First-principles data

1. Ta3Pt2 (I4/mmm), on the lattice of Ta3Au2: GGA-PBEsol N(E) within ~0.2 eV of E_F 0.731 states/eV per atom
2. HgAsSb (P3m1), -1% biaxial strain in the (0001) plane: HSE average volume per atom 26.3 Å^3/atom
3. RuNi3Ag3Al (R3m): SevenNet-0 (machine-learned potential) heat of formation 0.13 eV per atom
4. AlGeS3 (P-31m): PET-OMAD-S+D3(BJ) (machine-learned potential) bulk modulus 41 GPa
5. hcp nickel (P63/mmc): GGA-PBEsol N(E) within ~0.2 eV of E_F 1.995 states/eV per atom, spin polarisation of the electronic states near the Fermi level -83.26 %, maximum site-projected spin moment 0.624 Bohr magnetons; vs experimental value: Ni (Fm-3m): ordered moment = 0.62 μB (for Ni, neutron scattering)
6. C6H9TlF3NO (P21/c): optPBE-vdW average volume per atom 10.2 Å^3/atom
7. MnGeF4 (C2/c): PBEsol+U net magnetic moment μ 0.83 μB per atom
8. dilithium cyanamide (I4/mmm), -0.5% biaxial strain in the (001) plane: LDA electron band mass 0.69 mₑ